With SevenNet-0 (machine-learned potential), we obtain for trigonal SrNiTeO6 in P312 an average volume per atom of 13.7 Å³ per atom. With DFT-PBEsol, we obtain for monoclinic AlB2NSb2 in Cm an average volume per atom of 15.7 Å³ per atom. With r2SCAN+SOC, we obtain for CaIrSn in P-62m an average volume per atom of 21.4 Å³ per atom. With PET-OMat-S (machine-learned potential), we obtain for hexagonal Sc3RhNi2Sn3 in P-62m an average volume per atom of 18.4 Å³ per atom. With DFT-r2SCAN, we obtain for triclinic Cd4HgSeTe4 in P1 an average volume per atom of 34.0 Å³ per atom. Calculations on triclinic Zn2SnSiAs4 in P1 with DFT-PBEsol yield an average volume per atom of 23.3 Å³ per atom. With r2SCAN+rVV10, we obtain for rhombohedral GeBi2Se4 in R3m an average volume per atom of 27.3 Å³ per atom. With r2SCAN+D3(BJ), we obtain for orthorhombic InGaSe2 in Imm2 an average volume per atom of 27.0 Å³ per atom. With DFT-HSE06, we obtain for monoclinic Sr2Cu2BiSb in C2/m an average volume per atom of 27.1 Å³ per atom. With DFT-HSE06, we obtain for monoclinic Si3Ge2Sn in Cm an average volume per atom of 23.1 Å³ per atom. With rVV10, we obtain for monoclinic Pb4SnGeBr12 in C2/m an average volume per atom of 34.3 Å³ per atom. With DFT-r2SCAN, we obtain for triclinic Cs2Rb2AgAu3S2Se2 in P1 an average volume per atom of 37.3 Å³ per atom. Calculations on monoclinic ZnSnAsSb in Cc with DFT-r2SCAN yield an average volume per atom of 28.3 Å³ per atom. With BEEF-vdW, we obtain for rhombohedral La2Y3 in R-3m an average volume per atom of 34.3 Å³ per atom. With r2SCAN+D3(BJ), we obtain for monoclinic ZrVSnSe6 in Cm an average volume per atom of 24.1 Å³ per atom. Calculations on monoclinic Be3HgZn2Te6 in Cm with DFT-r2SCAN yield an average volume per atom of 26.6 Å³ per atom. With DFT-HSE06, we obtain for MgZn4O5 in I4/mmm an average volume per atom of 9.7 Å³ per atom. Calculations on triclinic AlPTe2Se2 in P1 with SCAN yield an average volume per atom of 30.0 Å³ per atom. With PET-OMat-S (machine-learned potential), we obtain for tetragonal Sr8Ag in I4/mmm an average volume per atom of 48.6 Å³ per atom. Calculations on tetragonal Hf4CuP in P4/mcc with DFT-r2SCAN yield an average volume per atom of 18.1 Å³ per atom. With DFT (LDA), we obtain for rhombohedral AgSnBi in R-3m an average volume per atom of 27.6 Å³ per atom. With DFT-HSE06, we obtain for Y3Pd2Ga in P4/mmm an average volume per atom of 22.1 Å³ per atom. Calculations on MnIr5 in P2/m with DFT-PBEsol yield an average volume per atom of 13.6 Å³ per atom. With DFT-r2SCAN, we obtain for tetragonal Y5ScAl4 in P4/mmm an average volume per atom of 24.6 Å³ per atom. Calculations on HgZn2CdS4 in Pm with DFT-r2SCAN yield an average volume per atom of 22.5 Å³ per atom. Calculations on monoclinic Al2AsN in Cm with BLYP yield an average volume per atom of 16.2 Å³ per atom. With HISS, we obtain for BaRuTeO6 in P312 an average volume per atom of 15.1 Å³ per atom. Calculations on tetragonal GeTe in P4/m with vdW-DF3-opt2 yield an average volume per atom of 31.2 Å³ per atom. Measurements on GeTe (Fm-3m) find a volume of 27.16 Å³/atom (diffraction). Calculations on orthorhombic Ga3AlPAs3 in Pmm2 with DFT-r2SCAN yield an average volume per atom of 22.2 Å³ per atom. With HSE06+D3, we obtain for monoclinic Sb2Se2Te in Cm an average volume per atom of 28.6 Å³ per atom. Experimentally, Sb2Se2Te (R3m) has a volume of 28.79 Å³/atom (diffraction). With B1WC, we obtain for MgAlGaSnAs4 in I-4 an average volume per atom of 24.6 Å³ per atom. With CHGNet 0.3.0 (machine-learned potential), we obtain for cubic MnNi2Zn in Fm-3m an average volume per atom of 12.0 Å³ per atom.